Compound	Space group	Case	Method	Remark	Result	observed
WMoSi4	Imma, orthorhombic	Ga-on-Si substitution (next to 3 Mo, 5 Si and 2 W), site fraction 1/24	PET-OMat-S (machine-learned potential)	-	substitution energy E_sub 0.61 eV	-
Nb2WCN2	Amm2	-	r²SCAN+SOC	-	density of states within about 0.4 eV of the Fermi energy 0.148 states/eV per atom	-
Ga3YN4	P-43m, cubic	neutral Ga-on-Y antisite, supercell size: 32 atoms	PBE0@PBE	-	calculated largest energy gap near the Fermi level 3.161 eV; calculated energy separation between the highest filled and lowest empty states 3.161 eV	-
(110) TaTe4 surface	P4/mcc, tetragonal	film 18.8 angstroms in thickness	HSEsol	-	calculated band-gap energy 0.00 eV	bulk TaTe4 (P4/mcc): band gap 0 eV (metallic, no gap)
(010) CoNiGeSi surface	Pmc2_1, orthorhombic	film 17.5 angstroms in thickness	DFT (PBE)	doubtful: it includes the strain energy of another functional's geometry	specific surface energy 1.95 J/m²	-
Y2AlPbSi2	P-1, triclinic	-	DFT (PBEsol)	-	a 4.174 Å; b-axis lattice constant 5.481 Å; lattice constant c 6.063 Å; mass per unit volume 6.074 g cm⁻³; nearest-neighbor distance averaged over all atoms 2.782 Å; average distance d_avg from Pb to the 12 nearest atoms 3.145 Å	-
(010) ScGa2Al3N6 surface	C2/m, monoclinic	film 8.9 angstroms in thickness	RPBE	-	E_vac − E_CBM 4.45 eV	-
SnSi4C5	I-4m2, tetragonal	-	PW91	-	calculated largest energy gap near the Fermi level 1.165 eV; calculated energy separation between the highest filled and lowest empty states 1.165 eV	-
(100) FeAlF5 surface	Immm, orthorhombic	film 5.4 angstroms in thickness	DFT (PBEsol)	-	highest spin magnetic moment among all atomic sites 3.645 Bohr magnetons	-
(11-20) wurtzite CdTe surface	P6_3mc, hexagonal	film 11.6 angstroms in thickness	PBEsol+D3(BJ)	-	specific surface energy 0.47 J/m²	-
CdHgAsI	R3m	(11-20) surface, 4.6 Å film	DFT (PBEsol)	-	ionization potential (IP) 5.50 eV	-
(10-11) t-Te surface	-	film 5.3 angstroms in thickness	PET-OMat-S (machine-learned potential)	-	specific surface energy 0.25 J/m²	-